First-principles data

cubic Cs₂NaCmI₆ [Fm-3m, No. 225] / r2SCAN+rVV10 / average volume per atom: 45 Å³ per atom
monoclinic Rb₃AsO₃S [P2₁/m, No. 11] / r²SCAN / average volume per atom: 23 Å³ per atom
tetragonal lanthanum platinum tin antimonide (La₂Pt₄SnSb₃) [P-4m2, No. 115] / r²SCAN / average volume per atom: 23 Å³ per atom
orthorhombic Ba-Au-Zn-Ga compound BaAuZn₂Ga [Imm2, No. 44] / r²SCAN / average volume per atom: 22 Å³ per atom
tetragonal Ni-Rh-Zn compound Ni₂RhZn [I4/mmm, No. 139] / r²SCAN / average volume per atom: 12 Å³ per atom
cubic LiCoC₄O₄ [P-43m, No. 215] / r²SCAN / average volume per atom: 17 Å³ per atom
monoclinic At₂Br [C2, No. 5] / r2SCAN+rVV10 / average volume per atom: 42 Å³ per atom
monoclinic Ba₂NpO₂(PO₄)₂ [C2/m, No. 12] / r2SCAN+U / average volume per atom: 16 Å³ per atom
C8H11N9O5 [P21/m] / r2SCAN+rVV10 / average volume per atom: 10 Å³ per atom
monoclinic cerium erbium sulfide (CeEr₃S₆) [P2₁/m, No. 11] / r²SCAN / average volume per atom: 23 Å³ per atom
HfTi4Ir [C2/m] / r²SCAN / average volume per atom: 17 Å³ per atom
hureaulite (Mn₅(HPO₄)₂(PO₄)₂·4H₂O) / r2SCAN+U / average volume per atom: 10 Å³ per atom; vs experimental value: volume = 9.71 Å³/atom (298 K, diffraction)
monoclinic Y-Ru-In compound Y₈RuIn₂ [C2/m, No. 12] / r²SCAN / average volume per atom: 28 Å³ per atom
orthorhombic Ba-Ru-Rh-Ga compound Ba₂RuRhGa₆ [Immm, No. 71] / r²SCAN / average volume per atom: 22 Å³ per atom
Nb3Se4 [C2/m] / r²SCAN / average volume per atom: 20 Å³ per atom; vs experimental value: Nb3Se4 (P63/m): volume = 21.48 Å³/atom (diffraction)
Ag2PdSn [F-43m] / r²SCAN / average volume per atom: 18 Å³ per atom
tetragonal potassium barium selenide (K₈BaSe₆) [I-42m, No. 121] / r2SCAN+rVV10 / average volume per atom: 31 Å³ per atom
monoclinic CaMnAmTiO₆ [Pc, No. 7] / r2SCAN+U / average volume per atom: 12 Å³ per atom
rhombohedral ScInTeSe [R3m, No. 160] / r2SCAN+rVV10 / average volume per atom: 28 Å³ per atom
cubic palladium chromium selenide (Pd₃CrSe₄) [P-43m, No. 215] / r²SCAN / average volume per atom: 24 Å³ per atom
tetragonal calcium copper vanadium oxide (Ca₃Cu₂V₃O₁₂) [I4₁/acd, No. 142] / r2SCAN+U / average volume per atom: 12 Å³ per atom
MgNi [P63/mmc] / r²SCAN / average volume per atom: 14 Å³ per atom
monoclinic SnSiO₃ [P2/c, No. 13] / r²SCAN / average volume per atom: 15 Å³ per atom
Zn3Sn [P-1] / r²SCAN / average volume per atom: 18 Å³ per atom
orthorhombic ZrSBr [Pmmn, No. 59] / r2SCAN+rVV10 / average volume per atom: 24 Å³ per atom
monoclinic europium lutetium fluoride (EuLu₂F₈) [C2/m, No. 12] / r²SCAN / average volume per atom: 13 Å³ per atom
Rb3LiCe2O6 [C2/m] / r²SCAN / average volume per atom: 17 Å³ per atom
monoclinic Mn-Fe compound Mn₂Fe [Cm, No. 8] / r²SCAN / average volume per atom: 13 Å³ per atom
AcFePdH6 [P-6m2] / r²SCAN / average volume per atom: 10 Å³ per atom
monoclinic C₁₄H₁₂Cl₄Sn [C2/c, No. 15] / r2SCAN+rVV10 / average volume per atom: 12 Å³ per atom
KCrO3Cl [P21/c] / r²SCAN / average volume per atom: 19 Å³ per atom; vs experimental value: volume = 18.98 Å³/atom (diffraction)
orthorhombic calcium gadolinium gallium oxide (CaGdGa₃O₇) [Cmm2, No. 35] / r²SCAN / average volume per atom: 13 Å³ per atom